DFT results

compound	symmetry	method	calculated band gap [eV]	experiment
ThBeSi	I4_1md	r2SCAN+rVV10	0.0	-
Cs2TlBiCl6	R-3	HSE	3.1	-
Cs2PtI6	I4mm	HSE	0.8	Cs2PtI6 (Fm-3m): band gap = 1.3 eV (powder, experimental gap)
MgPtO3	R3c	HSE	2.8	-